InTlNa$_{2}$Br$_{4}$ [Imma] | PET-MAD-S 1.6 (machine-learned potential) | atomic volume: 31.4 A^3/atom
Al$_{2}$Ni$_{8}$P [Immm], under uniaxial strain of +2.4% in the [100] direction | PBEsol | atomic volume: 11.3 A^3/atom
Al$_{2}$Ga$_{2}$NP$_{3}$ [P3m1] | GFN1-xTB (tight binding) | atomic volume: 19.7 A^3/atom
Cu3AuSn6 [R-3m], -1% uniaxial strain along [0001] | PBEsol | atomic volume: 21.1 A^3/atom
CoCa$_{8}$ [Fm$\bar{3}$m], under uniaxial strain of -0.75% in the [110] direction | HSE12s | atomic volume: 39.1 A^3/atom
NbW2Pt2Al4 [C222], at 8 GPa | PBEsol | atomic volume: 14.8 A^3/atom
2H-tungsten ditelluride | rev-vdW-DF2 | atomic volume: 25.5 A^3/atom
FeSi5 [I4/mcm], -1% biaxial strain in the (001) plane | MS-PBEl | atomic volume: 12.7 A^3/atom
L12 Fe3Ga [Pm-3m], +0.75% uniaxial strain along [111] | r2SCAN | atomic volume: 12.3 A^3/atom; vs experiment: unstrained Fe3Ga (Pm-3m): volume 12.67 Å³/atom (diffraction)
Pd$_{4}$SrBa$_{3}$Te$_{4}$ [C2], -0.75% equibiaxial strain in (010) | MACE-MPA-0 (machine-learned potential) | atomic volume: 29.7 A^3/atom
AuNiAg$_{2}$ [P4/mmm], under 1.5 GPa pressure | PBEsol | atomic volume: 15.0 A^3/atom
Sn$_{3}$Pd$_{4}$La$_{2}$Si [P$\bar{4}$m2] | HISS | atomic volume: 21.5 A^3/atom
Ba2YNbO6 [Fm-3m] | AM05 | atomic volume: 15.1 A^3/atom; vs experiment: volume 14.99 Å³/atom (diffraction)
In₆GaAlN₈ [P3m1], under biaxial strain of +1.2% in the (0001) plane | PET-OMat-S (machine-learned potential) | atomic volume: 15.0 A^3/atom
thallium monotelluride (TlTe) [I4/mcm] | BLYP | atomic volume: 40.2 A^3/atom; vs experiment: TlTe (P42/nmc): volume 31.97 Å³/atom (diffraction)
InAg$_{2}$F$_{5}$ [Cmcm], +1% equibiaxial strain in (010) | r2SCAN | atomic volume: 17.5 A^3/atom